Simulation summary

At the r²SCAN level, MgSnZn4O6 (P3m1) (remark: doubtful: the gap is so narrow that the bands may be crossed or inverted) shows a computed smallest direct gap of 0.625 eV.

According to PBEsol, a 2D slab of GeSe₂ (remark: doubtful) has a D(E) averaged from about 0.2 eV below to about 0.2 eV above EF of 0.308 states/eV per atom.

At the AM05 level, CrNiAs (P-62m) shows a computed energy gap of 0.00 eV.

According to WC, quartz (SiO₂) (P3₂21) (-2% uniaxial deformation along [0001]) has a mean atomic volume of 12.8 Å3/atom. Experiment gives unstrained SiO2 (P3121) a volume of 12.58 Å³/atom (diffraction).

According to PBEsol, Al₂YLaO₆ (R32) (under uniaxial strain of +3.6% in the [11-20] direction, other dimensions fixed) (remark: doubtful: the cells may differ in a second way, such as a distortion that only some of them made, so their differences needn't come from the stated change) has a lowest zone-centre optic mode frequency (negative when imaginary) of -85.49 cm⁻¹ and a mean electronic dielectric constant ε∞ of 4.508.

According to HSE06, A-type Sc₂O₃ has a computed energy gap of 5.18 eV. In experiments on Sc2O3 (Ia-3), the band gap is 5.9 eV (single crystal).

At the HSE06 level, ordered InAs₀.₂₅Sb₀.₇₅ (P-4m2) (at 3 gigapascals) shows a computed energy gap of 0.15 eV.

According to LDA, VTi₂C₃ (Immm) (+1% equibiaxial strain in (100)) has a D(E) averaged from about 0.2 eV below to about 0.2 eV above EF of 0.334 states/eV per atom.

According to PBEsol, Cu₂Nd₂Mg (P4/mbm) (-2.4% equibiaxial strain in (001)) has a spin polarization near EF of 81.54 %, a maximum spin magnetic moment on a single atom of 3.177 μ_B and a half-trace of the in-plane stress tensor (compression negative) of -0.972 GPa.

At the r²SCAN level, Al₂NP (Cm) (remark: doubtful: it includes the strain energy of another functional's geometry) shows a heat of formation of -0.86 eV atom⁻¹.

According to PBE, Sn₃SrBa₂O₉ (P4/mmm) has a computed smallest direct gap of 1.253 eV.

At the r2SCAN+rVV10 level, Bi2Te3-type In₂Te₃ shows a D(E) averaged from about 0.2 eV below to about 0.2 eV above EF of 0.224 states/eV per atom.